Calculations on tetragonal Nb₇Sn (I4/mmm, tetragonal) ((110) biaxial strain, ε = -1.2%) with GFN1-xTB (tight binding) yield an E_strained − E_unstrained of 1.252 meV/atom and a mean in-plane normal stress in the tension-positive convention of -0.998 GPa.

With HSE06 hybrid DFT, we obtain for tetragonal FeCo₃ (P4/mmm, tetragonal) (remark: not the ground state) a density of electronic states g(E) within roughly 0.4 eV on either side of the Fermi level of 0.410 states/eV per atom, a spin polarization ratio near the Fermi energy of -15.30 % and a maximum local spin moment of 3.297 Bohr magnetons.

Calculations on Ga7AlTeSe7 (P3m1) (-1% uniaxial strain along [1-100]) with rev-vdW-DF2 yield an E_strained − E_unstrained of 0.702 meV/atom and an axial stress under uniaxial loading (tensile positive) of -0.814 GPa.

With DFT-LDA, we obtain for montroydite (mercuric oxide) (Pnma, orthorhombic) ((010) biaxial strain, ε = -1.6%) (remark: doubtful: it relaxed to a cell whose proportions differ from the given one's by over 8%) a cell volume per atom of 14.0 Å3/atom. In experiments on unstrained HgO (Pnma), the volume is 16.07 Å³/atom (diffraction).

Calculations on monoclinic KH₂PO₃Te (Cm, monoclinic) with DFT (PBEsol) yield a lowest q = 0 optical phonon frequency ν_opt (minus sign if imaginary) of 69.30 1/cm, an average high-frequency dielectric constant of 3.345 and an orientationally averaged refractive index in the long-wavelength limit of 1.829.

With DFT (PBEsol), we obtain for monoclinic MgIn₂Se₂Te₂ (C2, monoclinic) ((001) biaxial strain, ε = -2.4%) a calculated smallest direct gap of 0.866 eV.

Calculations on tetragonal Rb₃MnO₄ (I-42m, tetragonal) (fixed K₃MnO₄ cell) with DFT (PBEsol) yield a maximum local spin moment of 1.568 Bohr magnetons.

Calculations on tetragonal Mg₃Sn₃S₂Te₄ (P4mm, tetragonal) with HSEsol yield a calculated energy gap of 0.00 eV.

With r2SCAN meta-GGA, we obtain for trigonal Nb₂Re₇ (P-3m1, trigonal) (fixed V₂Re₇ cell) a calculated energy gap of 0.00 eV.

With HSE06 hybrid DFT, we obtain for monoclinic AgCuZn₄ (C2/m, monoclinic) ((100) biaxial strain, ε = -4.5%) (remark: doubtful: it relaxed to a cell whose proportions differ from the given one's by over 8%) a density of electronic states g(E) within roughly 0.2 eV on either side of the Fermi level of 0.185 states/eV per atom, an E_strained − E_unstrained of 11.58 meV/atom and a mean in-plane normal stress in the tension-positive convention of -1.901 GPa.

With MACE-MPA-0 (machine-learned potential), we obtain for tetragonal HfCo₂Ni₂Al₃ (P-4m2, tetragonal) an elastic modulus C44 of 95.45 GPa, a Poisson's ratio from the Hill-averaged bulk and shear moduli of 0.333, a speed of sound (longitudinal, polycrystalline) of 5.694 km/s, a polycrystalline shear wave velocity of 2.852 km/s and a Debye temperature derived from elastic moduli of 406.4 K.

Calculations on rhombohedral Sc₂Rh₄ZnIn (R-3m, rhombohedral) with r2SCAN meta-GGA yield a formation enthalpy of -0.88 eV/atom.

Calculations on orthorhombic Rh₂Ni₃ (Immm, orthorhombic) with DFT (PBEsol) yield a lattice constant a of 2.601 Å, a b-axis length of 3.510 Å, a lattice constant c of 12.81 Å, a ρ of 10.84 g/cc, a nearest-neighbor distance averaged over all atoms of 2.519 Å and a minimum first-shell distance around Ni of 2.508 Å.

Calculations on Pd3SeS5 (R3) (-2% biaxial strain in the (0001) plane) with optB88-vdW yield a calculated energy gap of 0.00 eV.

Calculations on monoclinic AlB₂N₃ (Cm, monoclinic) (under an applied pressure of 4.5 GPa) with HSE06@PBE yield a calculated smallest direct gap of 4.375 eV.

With PBEsol+DMFT, we obtain for tetragonal FeCo₅Al₄ (P4/mmm, tetragonal) (under an applied pressure of 20 GPa) a highest long-lived on-site d-electron moment in the paramagnetic (PM) phase of 2.380 Bohr magnetons and a max. instantaneous d moment of 2.649 Bohr magnetons.

With r2SCAN meta-GGA, we obtain for La5Nb2O12 (C2/m) (+0.75% uniaxial strain along [100]) a lattice constant a of 13.07 Å, a b-axis length of 6.080 Å, a lattice constant c of 7.825 Å, a ρ of 6.006 g/cc, a nearest-neighbor distance averaged over all atoms of 2.205 Å and a minimum first-shell distance around La of 2.418 Å.

Calculations on Sr2IrInO6 (C2/m) (+1.5% biaxial strain in the (001) plane) with HSE06 hybrid DFT yield a maximum local spin moment of 1.266 Bohr magnetons.

With HSE06 hybrid DFT, we obtain for monoclinic La₂W₂C₃ (C2/m, monoclinic) a density of electronic states g(E) within roughly 0.2 eV on either side of the Fermi level of 0.238 states/eV per atom.

With DFT (PBEsol), we obtain for monoclinic ordered Hg₀.₅Zn₀.₅S₀.₅Se₀.₅ (P2/m, monoclinic) a cell volume per atom of 19.5 Å3/atom.

Calculations on In2AsPS6 (Pmmn) with r2SCAN meta-GGA yield a total energy with respect to the Imm2-ordered phase of -0.588 meV/atom.

Calculations on trigonal Ge₃Pb₄C₅ (P3m1, trigonal) with LAK yield a density of electronic states g(E) within roughly 0.4 eV on either side of the Fermi level of 0.290 states/eV per atom.

Calculations on orthorhombic PtCu₃Al (Imm2, orthorhombic) with optPBE-vdW yield a cell volume per atom of 13.4 Å3/atom.

With DFT (PBEsol), we obtain for orthorhombic Mn₅In (Cmmm, orthorhombic) (ε = +2% along [010], all other strain components zero) a density of electronic states g(E) within roughly 0.2 eV on either side of the Fermi level of 0.992 states/eV per atom, a spin polarization ratio near the Fermi energy of 0.05 %, a maximum local spin moment of 3.176 Bohr magnetons, an E_strained − E_unstrained of 3.437 meV/atom and an axial stress under uniaxial loading (tensile positive) of 4.493 GPa.